DFT results

MnSnN2 (I-42d, #122), at the lattice parameters of ZnSnN2 / GGA-PBEsol / lowest q = 0 optical phonon frequency ν_opt (minus sign if imaginary) 125.3 cm-1
ordered Rb2Se0.5Te0.5 (R-3m, #166), -1.2% isotropic strain within the (11-20) plane / GW (G₀W₀@r2SCAN) / calculated E_gap 3.4 eV
TaMoCuPt (Pmmm), on the lattice of TaMoIrPt / GGA-PBEsol / ρ(300 K) 21 μΩ-cm
ordered Hf0.5Zr0.5WV2Ge2 (I4mm, #107) / PET-OMat-S (machine-learned potential) / elastic tensor component C11 346.7 GPa / elastic tensor component C12 39.13 GPa / elastic tensor component C13 120.3 GPa / elastic tensor component C33 307.5 GPa / elastic tensor component C44 73.90 GPa
Mg2SiO4 (I-42d, #122) / r2SCAN+D3(BJ)-ATM / low-frequency dielectric constant 9; vs expt.: Mg2SiO4 (Pnma): static permittivity = 6.22
CaMg6Y (P4/mmm, #123) / GGA-PBEsol / ρ(300 K) 18 μΩ-cm
Na2YBiTe4 (P2/m), +2% biaxial strain in the (100) plane, other dimensions held / WC / energy relative to the unstrained structure 5.284 meV atom⁻¹ / mean in-plane stress (negative in compression) 1.245 GPa
ordered Rb0.5K0.5TlBr0.5Cl1.5 (Pm, #6) / DFT-LDA / electron band mass 0.42 m_e
Ba2WO4 (I4/mmm, #139) / r2SCAN meta-GGA / heat of formation -2.6 eV atom⁻¹
Sr2CaI6 (P-62m, #189) / r2SCAN+D3(BJ)-ATM / heat of formation -2.1 eV atom⁻¹
K2GaO2F (P-3m1, #164) / PET-OMat-S (machine-learned potential) / elastic tensor component C44 41.54 GPa / Poisson's ratio (Hill) 0.323 / polycrystalline longitudinal sound velocity 5.527 km/s / transverse elastic wave velocity in the polycrystal 2.827 km/s / Debye temperature from elastic wave velocities 389.5 K
Tl2PdHgI6 (C2/m, #12) / SevenNet-l3i5 (machine-learned potential) / Voigt–Reuss–Hill shear modulus 2.45 GPa / polycrystalline Young's modulus (Hill) 6.61 GPa / Poisson's ratio (Hill) 0.347 / polycrystalline longitudinal sound velocity 1.363 km/s / transverse elastic wave velocity in the polycrystal 0.660 km/s / Debye temperature from elastic wave velocities 62.76 K
BeZnS2 (P-4m2, #115) / PET-OMat-S+D3(BJ) (machine-learned potential) / elastic tensor component C44 59.28 GPa / Poisson's ratio (Hill) 0.276 / polycrystalline longitudinal sound velocity 6.530 km/s / transverse elastic wave velocity in the polycrystal 3.634 km/s / Debye temperature from elastic wave velocities 472.7 K
NbO (P4/nmm, #129), at the lattice parameters of VO / optPBE-vdW / density of states within about 0.2 eV of the Fermi energy 0.372 states/eV per atom / average v_F 6.618 10⁵ m/s
AlBNP (Pmc21), +3% biaxial strain in the (100) plane / r2SCAN meta-GGA / lowest q = 0 optical phonon frequency ν_opt (minus sign if imaginary) 178.8 cm-1 / Tr(κ_L)/3 at 300 K 52.49 W m⁻¹ K⁻¹ / average κ_L at 300 K (isotopically pure) 52.98 W m⁻¹ K⁻¹
ordered K1.5Na0.5N2I (Cm, #8) / HSE06 hybrid DFT / V/N 29 Å^3/atom
ordered Ga0.8Al0.2P0.8As0.2 (I-4m2, #119) / MACE-MPA-0 (machine-learned potential) / lowest q = 0 optical phonon frequency ν_opt (minus sign if imaginary) 68.23 cm-1
ScInSe2 (Cm, #8) / BEEF-vdW / V/N 27 Å^3/atom
AlSeH (P1, #1) / MACE-MPA-0+D3(BJ) (machine-learned potential) / V/N 20 Å^3/atom
Sc2Au2CuAg (I4/mmm) / HISS / V/N 18 Å^3/atom
delafossite AgAlO2 (R-3m, #166), at a pressure of 3 GPa / r2SCAN meta-GGA (remark: without LO-TO splitting) / maximum zone-center phonon frequency (no LO-TO splitting) 727 cm-1; vs expt.: AgAlO2 (3-layer polytype, R-3m) at ambient pressure: highest zone-centre phonon = 711 cm⁻¹ (powder, Raman)
InGa4AsP4 (R3m) / PET-OMat-S (machine-learned potential) / Voigt–Reuss–Hill shear modulus 40.45 GPa / polycrystalline Young's modulus (Hill) 101.0 GPa / elastic tensor component C11 125.5 GPa / elastic tensor component C12 38.75 GPa / elastic tensor component C13 33.01 GPa / elastic tensor component C33 142.2 GPa
ordered Ba1.5Sr0.5ZnBiSb (Pm, #6) / GGA-PBEsol / Debye temperature from elastic wave velocities 151.4 K
ZrO2 (P42/nmc) / r2SCAN meta-GGA (remark: without LO-TO splitting) / maximum zone-center phonon frequency (no LO-TO splitting) 648 cm-1; vs expt.: highest zone-centre phonon = 648 cm⁻¹ (tetragonal, powder, Raman spectroscopy)
ScPdAs (F-43m, #216) / GGA-PBEsol (remark: doubtful) / mean clamped-ion dielectric constant 18.91 / long-wavelength index of refraction (isotropic average) 4.348
Rb2CdCl2Br2 (I4/mmm, #139) / GGA-PBEsol (remark: doubtful) / hole effective mass (harmonic mean over directions) 1.802 m_e
CaCuNiGa2 (I-4m2) / r2SCAN meta-GGA / heat of formation -0.4 eV atom⁻¹
ordered Mg0.5Cd0.25Zn0.25Se (R3m, #160) / mBJ / hole effective mass (harmonic mean over directions) 0.603 m_e
MgMnCo4Au2N2 (I4/mmm, #139) / PET-OMat-S (machine-learned potential) / bulk elastic modulus 166 GPa
BaYCuS3 (Cmcm, #63), +3.38% [001]/[010] shear strain / r2SCAN meta-GGA / energy relative to the unstrained structure 1.061 meV atom⁻¹ / shear stress σ_s 0.448 GPa
Ba2Au (P-3m1, #164) / PET-OMAD-S (machine-learned potential) / lowest q = 0 optical phonon frequency ν_opt (minus sign if imaginary) 64.50 cm-1
In4NAs3 (P3m1), on the lattice of In4NP3 / r2SCAN+SOC / density of states within about 0.2 eV of the Fermi energy 0.057 states/eV per atom